Computed values

When orthorhombic germanium(IV) sulfide (Fdd2) is calculated with r2SCAN0, the formation energy is -0.43 eV/atom. As measured, GeS2 (phase not stated) has a formation enthalpy of -125.4 kJ/mol (298 K).
We ran r2SCAN+D4 on NaB$_3$O$_5$ (sodium triborate) (P2$_1$/c) and found that its formation energy is -2.57 eV/atom. Experimentally, it has a formation enthalpy of -2299.1 kJ/mol (monoclinic, 298 K).
We ran PBE on permingeatite (Cu$_3$SbSe$_4$) and found that its formation energy is -0.18 eV/atom. Experiment gives it a formation enthalpy of -178.6 kJ/mol (powder, 298 K, EMF).
We ran PBEsol on NdVO$_4$ (neodymium vanadate) (I4$_1$/amd) and found that its formation energy is -3.06 eV/atom.
We ran MACE-MPA-0 (a learned potential that was trained on PBE), at its own relaxed structure and not DFT's on C40 chromium disilicide and found that its formation energy is -0.32 eV/atom. Experiment gives it a formation enthalpy of -24 kcal/mol (C40).
When CsCl-type cesium iodide is calculated with PBEsol, the formation energy is -1.54 eV/atom. When it is measured, the formation enthalpy is -347 kJ/mol (CsCl type).
We ran r2SCAN+D3 on CoF$_2$ (cobalt fluoride) (P4$_2$/mnm) (remark: D3 may have made this false) and found that its formation energy is -2.24 eV/atom. Experiment gives it a formation enthalpy of -671.5 kJ/mol (298.15 K).
We ran OFR2 on half-Heusler HfPdSn and found that its formation energy is -0.76 eV/atom.
We ran HSEsol on SrGe$_2$ (strontium digermanide) (P$\bar{3}$m1) and found that its formation energy is -0.54 eV/atom.
We ran BLYP on Ba$_2$ZrS$_4$ (I4/mmm) and found that its formation energy is -2.02 eV/atom.
When Sr$_3$Cu$_2$Sc$_2$O$_5$S$_2$ (I4/mmm) is calculated with BLYP, the formation energy is -2.51 eV/atom.
We ran r2SCAN+rVV10 on La$_5$Si$_3$ (I4/mcm) and found that its formation energy is -0.69 eV/atom.